DFT results

crystal & symmetry & method & remark & calculated band gap [eV] & observed \\
\hline
TbNi2In & Fm-3m & r2SCAN & 4f levels left out & 0.0 & - \\
TlScGa2O6 & Cm & HSE06 & - & 3.1 & - \\
GaSe (gallium selenide) & C2/m, No. 12 & HSE06 & - & 1.9 & GaSe (layered bulk, P-6m2): band gap = 2.1 eV (photoluminescence) \\
AlIMgTe$_2$ & P3m1, No. 156 & r²SCAN+rVV10 & - & 1.6 & - \\
BaPbW2O8 & I-4 & HSE06 & - & 5.0 & - \\
FGeN & P2$_1$3, No. 198 & HSE06 & - & 3.4 & - \\
H$_3$KSe$_2$ & Cm, No. 8 & r2SCAN & - & 3.5 & - \\
LiCuS (lithium copper sulfide) & Cmme, No. 67 & HSE06 & - & 2.2 & LiCuS (phase not stated): optical gap = 2.0 eV (assuming indirect transition, sputtered film, optical transmission and reflection) \\
BrIrS & Pmmn, No. 59 & QSGW & - & 1.3 & - \\
HfZr intermetallic & Pnma, No. 62 & r2SCAN & - & 0.0 & - \\
ThRh$_2$Si$_2$ (thorium rhodium silicide) & I4/mmm, No. 139 & r2SCAN & - & 0.0 & - \\
LaSe$_2$ (lanthanum selenide) & P4/nmm, No. 129 & r²SCAN+rVV10 & - & 0.0 & LaSe2 (P21/c): band gap = 1.06 eV (film, optical transmission) \\
IInSe & Pnma, No. 62 & HSE06+D3 & - & 1.7 & - \\
fluorite-type PtSn2 & Fm-3m & r2SCAN & - & 0.0 & - \\
Rb$_2$TiO$_3$ (rubidium titanium oxide) & P2$_1$/m, No. 11 & HSE06 & - & 5.0 & - \\
AlBrO & Pmmn, No. 59 & QSGW & - & 7.8 & - \\